Simulation summary

BaHfO8P2 in P-3m1, no. 164, biaxially strained by +1.5% in the (0001) plane, cell otherwise fixed by revPBE0 => computed direct gap E_g,dir 6.983 eV
Ga2SiTe in I-42d, no. 122, ε_[001] = +1%, uniaxial by DFT-r2SCAN => computed direct gap E_g,dir 1.296 eV
As2Hg3In3PSe3 in Cm, no. 8, ε_biax = +1.5% in the (010) plane by HISS+SOC => computed direct gap E_g,dir 0.485 eV, strain-induced change in total energy 5.816 meV/atom, ⟨σ_∥⟩ (tension positive) 2.248 GPa
CuInO3SeSr2 in P4/nmm, no. 129 by evGW0@r²SCAN => computed direct gap E_g,dir 1.514 eV; vs measured: band gap = 1.88 eV (powder, diffuse reflectance)
CdMg4S6Zn in C2/m, no. 12, 15 GPa by DD-RSH-CAM => computed direct gap E_g,dir 3.416 eV
Cd2O2PbS2Sr in P3m1, no. 156 by rev-vdW-DF2 => computed direct gap E_g,dir 1.718 eV
Sr2CaO3 in P-3m1, +1% biaxial strain in the (0001) plane by GW (G0W0@HSE06) => computed direct gap E_g,dir 5.960 eV
GaNbPt in F-43m, no. 216, ε_[001] = +2%, uniaxial by r²SCAN0 => computed direct gap E_g,dir 1.759 eV
HgMg2Te5Zn2 in R3m, no. 160 by DFT (LDA) => computed direct gap E_g,dir 0.726 eV
ZrPdSn in F-43m, +1% biaxial strain in the (111) plane by DFT-HSE06 => computed direct gap E_g,dir 1.401 eV, strain-induced change in total energy 3.123 meV/atom, ⟨σ_∥⟩ (tension positive) 2.433 GPa
I4InK2Na in P2/m, no. 10, ε = +1.5% along [010], all other strain components zero by DFT (LDA) => computed direct gap E_g,dir 2.656 eV
NaPt2S3 in R-3m, no. 166 by vdW-DF2 => computed direct gap E_g,dir 0.852 eV
AlAu2InS2Se2 in C2, no. 5 by DFT-HSE06 => computed direct gap E_g,dir 2.710 eV
Hf4TiS6Se4 in P3m1, -1% uniaxial strain along [1-100] by HSE06+D3(BJ) => computed direct gap E_g,dir 0.890 eV, strain-induced change in total energy 0.955 meV/atom, applied uniaxial stress (σ > 0 for tension) -1.422 GPa
ordered Ga0.5Al0.5N in P3m1, no. 156 by DD-RSH-CAM => computed direct gap E_g,dir 4.807 eV
BrCsIK in R3m, no. 160, ε_[0001] = +2%, uniaxial by DD-r²SCANH => computed direct gap E_g,dir 6.490 eV
HMgSbSr in P3m1, no. 156 by DFT-HSE06 => computed direct gap E_g,dir 2.885 eV, m_h* (harmonic average over directions) 0.421 m0
Ga2AlPAs2 in P3m1, +0.75% biaxial strain in the (0001) plane by GW (G0W0@r²SCAN) => computed direct gap E_g,dir 2.131 eV
BiHgNaS4 in I-4, no. 82 by r²SCAN+SOC => computed direct gap E_g,dir 1.037 eV
ordered Mg0.75Zn0.25S in R-3m, no. 166 by HISS+SOC => computed direct gap E_g,dir 3.762 eV
Cs4Li2Na2Se3Te in Fmm2, no. 42, 6 GPa by DFT-HSE06 => computed direct gap E_g,dir 3.065 eV
Be2CdSe5Zn2 in R3m, no. 160 by DD-r²SCANH => computed direct gap E_g,dir 2.909 eV
γ-tellurium dioxide in P212121, no. 19, ε_[100] = -3.6%, uniaxial by MS0 => computed direct gap E_g,dir 3.434 eV; vs measured: unstrained TeO2 (alpha-TeO2 (paratellurite), P41212): smallest direct gap = 3.79 eV (powder, diffuse reflectance spectroscopy)
Al4AsInP4 in R3m, no. 160, ε_[1-100] = +1%, uniaxial by DFT-HSE06 => computed direct gap E_g,dir 2.733 eV